Simulation summary

We ran HSE12 on Hf3WPd4Si4 (space group Pm) and found that its theoretical electronic band gap is 0.00 eV.

When the (110) surface plane of AgCu5 (space group P4/mmm, tetragonal) (thickness t = 7.5 Å) is calculated with HSE06, the theoretical electronic band gap is 0.00 eV.

We ran r2SCAN+SOC on Nb3GaN (space group Cmcm, orthorhombic) and found that its theoretical electronic band gap is 0.00 eV.

When WTe2 (1T', 6-layer polytype) is measured, the band gap is 0.06 eV (quantum spin Hall monolayer on bilayer graphene/6H-SiC, ARPES). We ran optB88-vdW on a sheet of monoclinic 1T'-tungsten telluride (4-layer-thick film) and found that its theoretical electronic band gap is 0.00 eV.

We ran PBEsol on FeCo5 (space group Cmmm, orthorhombic) and found that its theoretical electronic band gap is 0.00 eV.

We ran HSE06 on a (110) film of PdNiCu4 (about 9 Å thick, with Zn for the outermost Cu) and found that its theoretical electronic band gap is 0.00 eV.

We ran HSE06 on SrMg2F6 (space group P-31m) and found that its theoretical electronic band gap is 9.37 eV.

When the (110) surface plane of K2LiInAs2 (space group Cmce, orthorhombic) (thickness t = 14.8 Å) is calculated with r2SCAN, the theoretical electronic band gap is 1.04 eV.

We ran MGGAC on Co6BSiGe (space group P-6, hexagonal) and found that its theoretical electronic band gap is 0.00 eV.

When the (11-20) surface plane of Hf2WTiC4 (space group R3m, rhombohedral) (thickness t = 7.9 Å) is calculated with HSE06, the theoretical electronic band gap is 0.00 eV.

When Er2Zr2O7 (space group C2/m, monoclinic) is calculated with HSE06, the theoretical electronic band gap is 5.71 eV.

We ran HSE06 on the (001) surface of Bi2O2S (space group Pnnm) (7.6 Å film) and found that its theoretical electronic band gap is 2.48 eV.

We ran HSE06 on Co2AsPS2 (space group Pm, monoclinic) and found that its theoretical electronic band gap is 0.91 eV.

When MnAl (space group I41/amd) is calculated with r2SCAN, the theoretical electronic band gap is 0.00 eV.

In experiments on AuPb3 (I-42m), the band gap is 0 eV (a metal, no gap). We ran HSE06 on AuPb3 (space group I-42m, tetragonal) and found that its theoretical electronic band gap is 0.00 eV.

When neptunium monoxide (space group Fm-3m, cubic) is calculated with PBEsol (remark: doubtful), the theoretical electronic band gap is 0.00 eV.

When the (010) surface plane of Ga3P2As (space group Cc, monoclinic) (thickness t = 11.7 Å) is calculated with HSE06, the theoretical electronic band gap is 1.71 eV.

When the (001) surface plane of Ti2AlO5 (space group Cmcm, orthorhombic) (thickness t = 4.8 Å) is calculated with HSE06, the theoretical electronic band gap is 0.00 eV.

We ran SOGGA on CaNiSi2 (space group Cmcm, orthorhombic) and found that its theoretical electronic band gap is 0.00 eV.

In the lab, PdSe2 (puckered pentagonal layered, Pbca) shows a band gap of 0.67 eV (few layers, film, 12 layers, 300 K, optical absorption). We ran r2SCAN+D3(BJ) on a sheet of 1T-palladium diselenide (layer number N = 1) and found that its theoretical electronic band gap is 0.82 eV.

We ran optB88-vdW on Al2AsSb (space group Pmc21, orthorhombic) and found that its theoretical electronic band gap is 0.94 eV.

We ran PBEsol on Sr2CaAs2O8 (space group R-3m, rhombohedral) and found that its theoretical electronic band gap is 3.96 eV.

When the (100) surface of RhAg2F8 (space group C2/m) (9.6 Å film) is calculated with HSE06, the theoretical electronic band gap is 0.00 eV.

We ran PBEsol on the (100) surface plane of Si3Ge2Sn (space group I-4m2, tetragonal) (6.0 Å layer with hydrogen surface passivation) and found that its theoretical electronic band gap is 0.90 eV.